[HSE06] tetragonal InMg2NaSe4 in I-42m, (100) surface, 12.5-Å-thick slab: surface energy = 0.58 J/m²
[r2SCAN] trigonal RhBa2 in P-3m1, neutral rhodium self-interstitial, Rh-rich case, periodic cell with 36 atoms (remark: doubtful: the cells may differ in a second way, such as a distortion that only some of them made, so their differences needn't come from the stated change): energy of formation = 0.60 eV
[r2SCAN+SOC] orthorhombic Al2PtBa in Cmcm: formation energy from the elements = -0.85 eV per atom
[LDA] MnMg2Cl6, oxygen on the chlorine site (next to 1 Mg and 2 Mn) in a sheet, site fraction 1/18: ionization potential = 6.26 eV
[r2SCAN] monoclinic CrLa2O6 in C2/c: theoretical band gap E_g = 2.26 eV; vs measured: band gap = 2.39 eV (powder, diffuse reflectance absorption edge)
[TM] cubic Co in Fm-3m, (111) surface, 14.0-Å-thick slab: E_vac − E_F = 5.18 eV; vs measured: Co (fcc, Fm-3m): work function = 5 eV
[LDA] trigonal Mn6BGe2 in P31m: density of states N(E) averaged over approximately E_F ± 0.4 eV = 0.747 states/eV per atom, spin polarisation of the electronic states near the Fermi level = 6.50 %, largest local magnetic moment (spin contribution) = 3.117 μB
[r2SCAN] cubic Co3FeN4 in P-43m: crystallographic density D_x = 6.394 g/cm³, average nearest-neighbor distance ⟨d_NN⟩ = 1.814 Å, lattice constant a = 4.217 Å, mean Co–neighbor distance (4 nearest neighbors) = 1.834 Å, mean Fe–neighbor distance (4 nearest neighbors) = 1.802 Å
[PBEsol] tetragonal BiAu3Mg2 in P4/mmm, (110) surface, 4.7-Å-thick slab: E_vac − E_F = 3.95 eV
[HSE06] Ti2TaMo3 in P3m1, neutral Ti-on-Ta antisite, 36-atom cell: density of states N(E) averaged over approximately E_F ± 0.4 eV = 0.776 states/eV per atom
[HISS] cubic InNi3 in Pm-3m, (311) surface, 4.4-Å-thick slab: theoretical band gap E_g = 0.00 eV; vs measured: bulk InNi3 (P63/mmc): band gap = 0 eV (a metal, no gap)
[r2SCAN+D3(BJ)] trigonal GaZn2Sc3 in P-3m1, titanium on the scandium site (8-fold site), site fraction 1/18: density of states N(E) averaged over approximately E_F ± 0.4 eV = 0.631 states/eV per atom
[HSE06] tetragonal TaN in I41md, (110) surface, 13.3-Å-thick slab: ionization potential = 3.16 eV
[r2SCAN+SOC] monoclinic AgMg2Ca3 in C2/m: density of states N(E) averaged over approximately E_F ± 0.4 eV = 0.736 states/eV per atom
[r2SCAN] cubic GaCu2Mn in Fm-3m, cobalt on the manganese site, site fraction 1/8: density of states N(E) averaged over approximately E_F ± 0.4 eV = 0.302 states/eV per atom, spin polarisation of the electronic states near the Fermi level = -6.45 %, total spin moment per cell = 29.67 μB, largest local magnetic moment (spin contribution) = 3.946 μB
[PBEsol] tetragonal ScYSi in I4/mmm (remark: without LO-TO splitting): maximum zone-center phonon frequency (no LO-TO splitting) = 279 cm-1